DFT results

Q: What does r²SCAN give for SbAsO4 (I4_1/a)?
A: The mean atomic volume is 12 Å^3/atom.
Experiment gives SbAsO4 (P21/m) a volume of 14.65 Å³/atom (diffraction).

Task: estimate the GGA-PBEsol result for ZnMg3Se2Te2 (Amm2).
Answer: mean atomic volume 28 Å^3/atom

Q: What does HSE give for Cd5STe4 (I-4)?
A: The mean atomic volume is 33 Å^3/atom.

Task: estimate the r2SCANh result for cubic TiS2.
Answer: mean atomic volume 20 Å^3/atom
Measurements on TiS2 (C2/m) find a volume of 39.12 Å³/atom (diffraction).

Task: estimate the GGA-PBEsol result for ordered Ge0.25Si0.75 (Pmn2_1).
Answer: mean atomic volume 21 Å^3/atom

Q: What does LDA give for BaMg3La2 (P4/mmm) (-3% uniaxial strain along [110])?
A: The mean atomic volume is 31 Å^3/atom.

Task: estimate the r²SCAN result for LaAu2B2C (I4/mmm).
Answer: mean atomic volume 15 Å^3/atom

Task: estimate the HSE result for IrCu8 (I4/mmm) (-1.5% uniaxial strain along [110]).
Answer: mean atomic volume 12 Å^3/atom

Q: What does LC-ωPBE give for ZnAu2SiTe4 (I-4)?
A: The mean atomic volume is 28 Å^3/atom.

Q: What does HSE give for CdY4La (P4/mmm)?
A: The mean atomic volume is 32 Å^3/atom.

Task: estimate the LDA result for AlZnRh2 (Fm-3m) (-1% strain applied along the [001] axis).
Answer: mean atomic volume 13 Å^3/atom

Task: estimate the PET-MAD-S 1.6 (machine-learned potential) result for In4Ag2Y (P4/mmm).
Answer: mean atomic volume 23 Å^3/atom

Q: What does r²SCAN give for ordered Ba0.8Ca0.2Te (I4/mmm) (+0.8% biaxial strain parallel to (110))?
A: The mean atomic volume is 43 Å^3/atom.

Task: estimate the PET-MAD-S 1.6 (machine-learned potential) result for Sn2PbSi5 (P-42m) (-1.5% uniaxial strain along [001]).
Answer: mean atomic volume 26 Å^3/atom

Task: estimate the LDA result for MoN2 (P6_3/mmc) (+1.6% strain applied along the [1-100] axis).
Answer: mean atomic volume 9 Å^3/atom

Q: What does BEEF-vdW give for GaSb3N3As (P3m1)?
A: The mean atomic volume is 21 Å^3/atom.

Task: estimate the TPSS result for ordered Sn0.25Ge0.125Si0.625 (P3m1) (+1.6% biaxial strain parallel to (0001)).
Answer: mean atomic volume 25 Å^3/atom

Q: What does r2SCAN+SOC give for Ga4NAs2P (R3m)?
A: The mean atomic volume is 19 Å^3/atom.

Task: estimate the r2SCAN+SOC result for Ta2NbC2 (R-3m).
Answer: mean atomic volume 13 Å^3/atom

Q: What does HSE give for ordered MgSb0.5As1.5 (C2)?
A: The mean atomic volume is 26 Å^3/atom.

Task: estimate the GGA-PBEsol result for HgCuZr2 (P4/mmm).
Answer: mean atomic volume 19 Å^3/atom

Q: What does rev-vdW-DF2 give for PbSr4Te5 (I4/m)?
A: The mean atomic volume is 37 Å^3/atom.

Task: estimate the r²SCAN result for Ti2C (P-3m1).
Answer: mean atomic volume 13 Å^3/atom

Q: What does PET-MAD-S 1.6 (machine-learned potential) give for PdPtZr2 (Cmmm)?
A: The mean atomic volume is 19 Å^3/atom.